Calculated properties

At the HSE06 level, tetragonal Cu2PtIr (space group #99) shows an atomic volume of 13.3 Å³/atom.
At the r2SCAN level, rhombohedral B2Al3P2As3 (space group #160) shows an atomic volume of 18.2 Å³/atom.
According to LDA, La3Al (space group Pm-3m) has an atomic volume of 29.4 Å³/atom.
At the PET-MAD-S 1.6 (machine-learned potential) level, tetragonal WK2RbS4 (space group #121) shows an atomic volume of 30.2 Å³/atom.
According to BLYP, tetragonal AlCuLaSi2 (space group #107) has an atomic volume of 19.9 Å³/atom.
According to HSE06, cubic In4P3Bi (space group #215) has an atomic volume of 28.4 Å³/atom.
According to r2SCAN+D3(BJ)-ATM, orthorhombic BiAuCsRb (space group #40) has an atomic volume of 41.1 Å³/atom.
At the BEEF-vdW level, ScRh3 (space group Pm-3m) shows an atomic volume of 15.3 Å³/atom. In the lab, ScRh3 (Pm-3m) shows a volume of 14.93 Å³/atom (diffraction).
At the SevenNet-l3i5 (machine-learned potential) level, cubic Cu3PdN (space group #221) shows an atomic volume of 11.7 Å³/atom.
At the LDA level, monoclinic PtSBr2 (space group #11) shows an atomic volume of 22.5 Å³/atom.
According to HSE06, CuAlTe2 (space group I-42d) (-0.8% biaxial strain in the (001) plane) has an atomic volume of 27.5 Å³/atom.
According to Stillinger-Weber (force field), Cd5S4Se (space group R3m) (at 2 GPa) has an atomic volume of 24.6 Å³/atom.
At the r2SCAN level, monoclinic TaBiBa2O6 (+1% uniaxial strain along [001]) shows an atomic volume of 15.8 Å³/atom.
According to r2SCAN, cubic SnSr2 (space group #225) has an atomic volume of 42.8 Å³/atom. In experiments on SnSr2 (Pnma), the volume is 37.94 Å³/atom (diffraction).
According to WC, rhombohedral TaLi7O6 (space group #146) (+1.2% uniaxial strain along [0001]) has an atomic volume of 9.4 Å³/atom.
According to HSE06, vacancy-ordered double perovskite SnRb2Br6 has an atomic volume of 36.0 Å³/atom.
At the MS-B86bl level, tetragonal ZrCuP2 (space group #129) shows an atomic volume of 15.0 Å³/atom.
At the LDA level, tetragonal Ga2Te3 (space group #109) (-0.75% biaxial strain in the (001) plane) shows an atomic volume of 32.5 Å³/atom.
At the AM05 level, tetragonal ZnMg2O3 (space group #139) (+0.8% uniaxial strain along [001]) shows an atomic volume of 9.6 Å³/atom.
According to r2SCAN, orthorhombic ordered Cd0.8Hg0.2S0.8Te0.2 (space group #44) (-1% biaxial strain in the (001) plane) has an atomic volume of 27.2 Å³/atom.
At the HSE06 level, hexagonal PdCo3Ni2 (space group #187) (-0.5% biaxial strain in the (11-20) plane) (remark: doubtful: the cell isn't fully relaxed) shows an atomic volume of 12.5 Å³/atom.
At the PET-MAD-S 1.6 (machine-learned potential) level, tetragonal Si2CGe (space group #115) (at 10 GPa) shows an atomic volume of 13.9 Å³/atom.
At the PBEsol level, tetragonal AlCuRu2 (space group #123) shows an atomic volume of 12.8 Å³/atom.
At the N12-SX level, trigonal ordered PbHgSe1.5Te0.5 (space group #156) shows an atomic volume of 35.8 Å³/atom.